First-principles data

Compound  Space group  Case  expt.  Functional  Remark  Result
orthorhombic niobium oxyphosphate  No. 62  uniaxial strain ε = -2% along [100]  NbPO5 (Pnma): a = 11.304, b = 5.316, c = 6.64 Å (diffraction, on the paper's own axes)  PBEsol  -  lattice constant a 11.11 Å; b-axis length 5.398 Å; c-axis length 6.789 Å; ρ 3.325 g/cc; avg. NN distance r<sub>NN</sub> 1.633 Å; distance from phosphorus to the closest atom in its first coordination shell 1.525 Å
Cu<sub>9</sub>Gd<sub>2</sub>Hf  No. 166  -  -  PBE+U  -  volume per atom 16.4 Å³/atom
inverse trirutile Cr2WO6  P42/mnm  spins ferromagnetic  -  PBE  doubtful: it includes the strain energy of another functional's geometry  formation energy from the elements -2.06 eV atom⁻¹
Ba<sub>2</sub>HfO<sub>6</sub>Ti  No. 225  -  -  PBE  -  Poisson's ratio (Hill) 0.239; polycrystalline longitudinal sound velocity 6.430 km/s; polycrystalline transverse sound velocity 3.766 km/s; Debye temperature Θ<sub>D</sub> from the average sound velocity 517.9 K
Y3C2I  P-3m1  -  -  PW91  -  hole effective mass (harmonic mean over directions) 0.364 mₑ
MgZn3Te4  P3m1  -  -  optB88-vdW  -  effective mass of electrons 0.09 mₑ
PbSnSSe  P-6m2  at 2 GPa  -  r2SCAN+rVV10  doubtful: the gap is so narrow that the bands may be crossed or inverted  calculated band-gap energy 0.12 eV
AlMgO<sub>4</sub>Sc  No. 160  under 8 GPa  AlMgO4Sc (alloy, R-3m) at ambient pressure: highest zone-centre phonon 840 cm⁻¹ (polarised Raman scattering)  PET-OMAD-S (machine-learned potential)  without LO-TO splitting  top zone-centre optical mode 749 1/cm